- AuPbBi (space group P3m1, No. 156): GGA-PBEsol density 12.15 g/cm^3, avg. NN distance r_NN 2.844 Å, lattice parameter along the a axis 4.365 Å, c 5.076 Å, average distance from the Pb site to its 3 nearest neighbors 2.888 Å
- ordered Ba1.5Sr0.5PtI (space group Pm, No. 6): GGA-PBEsol ΔH_f -1.18 eV atom⁻¹
- MgCd2InPd6Si2 (space group R3m): optB88-vdW theoretical bandgap 0.00 eV
- RbYS2 (space group P-3m1, No. 164): sX-LDA theoretical lowest direct band-gap energy E_dir 3.235 eV
- ordered Mg0.75Cd0.25O (space group Cmmm, No. 65), at 5 GPa: r²SCAN V/N 10.0 A^3/atom
- GaAs (space group P63/mmc), on the lattice of AlAs: GGA-PBEsol ρ(300 K) 21.1 μΩ·cm
- pyrite FeS2, at 10 GPa: r²SCAN (remark: without LO-TO splitting) highest-frequency Γ mode without LO–TO splitting 480 cm^-1; vs experiment: FeS2 (pyrite, cubic, Pa-3) at ambient pressure: highest zone-centre phonon 430 cm⁻¹ (single crystal, 300 K, micro-Raman)
- NaCl-type GaTe, under +2.25% shear between [001] and [110]: PET-MAD-S 1.6 (machine-learned potential) strain energy E_s 1.038 meV per atom, stress in shear 0.585 GPa
- WNi2 (space group Immm, No. 71): HSE mean density of states in a window of roughly ±0.2 eV centred on E_F 0.395 states/eV per atom, average band velocity magnitude at E_F 6.241 10⁵ m/s, polycrystalline shear modulus in the Voigt-Reuss-Hill approximation 116.8 GPa, VRH Young's modulus 307.5 GPa, VRH Poisson's ratio 0.316, aggregate compressional wave velocity V_P 5.598 km/s
- Ag2GaSn (space group P4/mmm, No. 123): GGA-PBEsol (remark: without LO-TO splitting) highest-frequency Γ mode without LO–TO splitting 146 cm^-1
- Li3MoO3F3 (space group R3, No. 146), +1% biaxial strain parallel to (0001): r²SCAN lowest optical-branch frequency at the BZ center (negative for an imaginary mode) 158.7 cm^-1, relative permittivity ε_r (electronic contribution, averaged over directions) 2.824, orientationally averaged refractive index in the long-wavelength limit 1.681, linear birefringence (e-ray index minus o-ray index) -0.133
- MgCd2S2Te (space group P3m1), +1.5% biaxial strain in the (0001) plane: DFT-LDA strain energy E_s 3.096 meV per atom, ⟨σ_∥⟩ (tension positive) 1.383 GPa
- Al6P2AsSb3 (space group P3m1, No. 156): GGA-PBEsol bulk elastic modulus 64 GPa
- alpha-ThSi2-type LaGe2 (space group I41/amd), +1.5% uniaxial strain along [001]: HSEsol (remark: doubtful) mean density of states in a window of roughly ±0.2 eV centred on E_F 0.281 states/eV per atom
- Cu2CdSiSe2Te2 (space group C2): r²SCAN ΔH_f -0.34 eV atom⁻¹
- TaZnNi (space group P63/mmc, No. 194): PET-OMat-S (machine-learned potential) (remark: without LO-TO splitting) highest-frequency Γ mode without LO–TO splitting 219 cm^-1
- Cs2PbH4 (space group I4/mmm, No. 139): revTPSS (remark: doubtful) electron effective mass 0.11 m0
- ordered In0.5Ga0.125Al0.375As (space group P-4m2, No. 115): r²SCAN harmonic mean of the directional hole effective masses 0.147 m0
- ordered Ba0.5Sr0.5Se0.5Te0.5 (space group R3m, No. 160): PET-MAD-S 1.6 (machine-learned potential) polycrystalline shear modulus in the Voigt-Reuss-Hill approximation 22.51 GPa, VRH Young's modulus 56.17 GPa, elastic tensor component C11 65.19 GPa, elastic tensor component C12 20.06 GPa, elastic tensor component C13 26.07 GPa, elastic tensor component C33 59.41 GPa
- K2CaCl4 (space group C2/m, No. 12), -1% biaxial strain parallel to (010): GGA-PBEsol lowest optical-branch frequency at the BZ center (negative for an imaginary mode) 67.48 cm^-1, relative permittivity ε_r (electronic contribution, averaged over directions) 2.656, orientationally averaged refractive index in the long-wavelength limit 1.630
- NiZnGe (space group P4/nmm, No. 129): r²SCAN mean density of states in a window of roughly ±0.2 eV centred on E_F 0.519 states/eV per atom, direction-averaged Drude plasma frequency 6.161 eV, bare in-plane plasma frequency ω_p,ab 6.195 eV, c-axis Drude plasma frequency 6.092 eV, directionally averaged resistivity–mean free path product 8.604 10⁻¹⁶ Ω m², resistivity–mean free path product in the basal plane 8.177 10⁻¹⁶ Ω m²
- Mg2Cu3As (space group R-3m, No. 166): r2SCAN+D3(BJ)-ATM mean density of states in a window of roughly ±0.2 eV centred on E_F 0.245 states/eV per atom
- Mg6SSe2Te3 (space group Pm, No. 6), -1.2% biaxial strain parallel to (100): HSE theoretical bandgap 2.75 eV
- SnGe6C (space group P3m1), +0.75% uniaxial strain along [0001]: MACE-MPA-0 (machine-learned potential) V/N 22.1 A^3/atom